Computed values

Task: estimate the r2SCAN result for hexagonal TaRe3C2 (P-6m2, no. 187).
Answer: rms Fermi velocity 3.97 10⁵ m/s, ωp (E ∥ a) 4.16 eV, b-axis plasma energy ħω_p 4.16 eV and plasma frequency along the c axis 2.95 eV

Task: estimate the r2SCAN result for tetragonal Fe2Ni (I4/mmm, no. 139).
Answer: average volume per atom 11 Å³ per atom

Q: What does r2SCAN give for NaSr2Ge2 (P4/mbm)?
A: The lowest Drude plasma frequency in any crystal direction is 2.46 eV, the intraband plasma frequency maximised over crystal directions is 3.33 eV, the ωp (E ∥ a) is 2.46 eV, the b-axis plasma energy ħω_p is 2.46 eV, the plasma frequency along the c axis is 3.33 eV and the rms Fermi velocity is 5.20 10⁵ m/s.

Task: estimate the HSE06 result for triclinic KN3H (P1, no. 1).
Answer: electronic contribution to the dielectric constant 2.12, lowest Γ-point optical vibrational wavenumber 39 cm^-1 and maximum zone-center phonon frequency with LO-TO splitting 3597 cm^-1

Measurements on Gd2MoO6 (C2/c) find a band gap of 3.28 eV (powder, absorption edge from reflection spectrum).
Q: What does HSE06 give for Gd2MoO6 (C2/c)?
A: The theoretical bandgap is 3.5 eV.

Q: What does r²SCAN+rVV10 give for the monoclinic K2PrSbS4(101) surface (P21, no. 4) (remark: 4f levels left out)?
A: The ionization potential is 4.4 eV.

Task: estimate the r2SCAN result for rhombohedral Cu(CO)(BF4) (R3m, no. 160).
Answer: theoretical bandgap 4.2 eV

Task: estimate the r²SCAN+U result for VMoO5F (P-1).
Answer: formation energy from the elements -2.2 eV per atom

Q: What does r2SCAN give for tetragonal TiCu5AgBe3 (P4mm, no. 99) (remark: the magnetic order is undecided)?
A: The magnetic moment is 0.1 μ_B/atom.

Task: estimate the anisotropic Eliashberg theory in r²SCAN result for monoclinic Hf3Ti2NbN6 (Cm, no. 8).
Answer: superconducting transition temperature from anisotropic Eliashberg theory with the r2SCAN functional 11.1 K

When TiO2 (phase not stated) is measured, the band gap is 3.03 eV (0 K).
Task: estimate the G0W0 with the Bethe-Salpeter equation (from r²SCAN) result for baddeleyite titanium dioxide.
Answer: theoretical optical bandgap at the G0W0/BSE level 3.53 eV, lowest zero-momentum exciton energy EX (G0W0/BSE) 3.58 eV and theoretical binding energy of the exciton associated with the optical gap 0.36 eV

Q: What does r2SCAN give for SrCaSn2O6 (R-3)?
A: The magnetic moment is 0.0 μ_B/atom.

Q: What does HSE06 give for tetragonal MgCdZn2Se4 (I-42m, no. 121) (temperature: 300)?
A: The HSE06 BTE lattice thermal conductivity κL in the best-conducting direction at 300 K is 8.06 W m⁻¹ K⁻¹, the mean phonon thermal conductivity κph at 300 K for isotopically pure material (Boltzmann transport, HSE06) is 8.23 W m⁻¹ K⁻¹, the relative weight of the four-phonon channel in the scattering of phonons that carry heat, from HSE06-based Boltzmann transport at 300 K is 14.9 %, the Λ at κ_cum/κL = 0.5 (HSE06 phonon BTE, 300 K) is 121.5 nm, the HSE06 lattice thermal conductivity in the a direction at 300 K from the phonon BTE is 8.06 W m⁻¹ K⁻¹ and the lattice thermal conductivity along the b axis at 300 K from the Boltzmann transport equation with HSE06 is 8.06 W m⁻¹ K⁻¹.

Task: estimate the r²SCAN+rVV10 result for CaPr3Te4 (Pm-3m).
Answer: shear modulus 28 GPa and elastic modulus 72 GPa

Task: estimate the r²SCANh result for monoclinic LuAu2ScSe4 (P21/c, no. 14).
Answer: theoretical direct band gap 2.32 eV and volumetric mass density 7.84 g/cm^3

Q: What does r2SCAN give for BAsO3 (P212121)?
A: The electronic contribution to the dielectric constant is 2.86, the lowest Γ-point optical vibrational wavenumber is 49 cm^-1 and the maximum zone-center phonon frequency with LO-TO splitting is 1396 cm^-1.

Q: What does r2SCAN give for rhombohedral InRhO3 (R-3, no. 148)?
A: The electronic contribution to the dielectric constant is 7.00, the lowest Γ-point optical vibrational wavenumber is 137 cm^-1, the maximum zone-center phonon frequency with LO-TO splitting is 639 cm^-1 and the average frequency of the IR-active modes is 279 cm^-1.

Q: What does r²SCAN, with independent particles give for orthorhombic W4FeB4 (Amm2, no. 38)?
A: The thin-film extinction coefficient (k) at λ = 193 nm is 2.37, the film refractive index at 193 nm is 2.22 and the thickness for OD 3 at 193 nm is 44 nm.

Task: estimate the r2SCAN result for rhombohedral ordered Ga1.5Al0.5O3 (R3, no. 146) (temperature: 300, carriers: electrons, doping: 19).
Answer: ratio of the maximum n-type power factor along the best axis to the worst-axis power factor at the same carrier concentration (AMSET, 300 K) 1.0, maximum figure of merit zT under electron doping at 300 K using an assumed lattice thermal conductivity 0.12, deformation potential Ξ of the conduction band 10.0 eV, high-frequency dielectric constant ε∞ used in the AMSET calculation 3.8, static dielectric constant εs (AMSET input) 13.3 and polar phonon effective energy ħω_eff 81 meV

Q: What does r2SCAN give for Hf4Ni3CuSn4 (P-43m)?
A: The average volume per atom is 19 Å³ per atom.

Q: What does r2SCAN give for monoclinic Na10CaPdSc6O16 (C2/m, no. 12)?
A: The volumetric mass density is 3.59 g/cm^3, the signed distance to the hull of all other phases (positive above) is 44 meV atom⁻¹ and the crystal binding energy relative to isolated atoms is 5.19 eV per atom.

Q: What does HSE06 give for alpha-Ba2ZrF8?
A: The theoretical direct band gap is 8.49 eV.

Q: What does an optimally tuned hybrid (PBE-based, with a spin-orbit correction) give for monoclinic ordered Ga0.5Al0.5F2 (Cc, no. 9)?
A: The theoretical difference between the minimum direct gap and the fundamental gap with the optimally tuned hybrid functional is 0.59 eV.

Task: estimate the PBEsol result for Ti4GeB4N (R-3m).
Answer: magnetic moment 0.0 μ_B/atom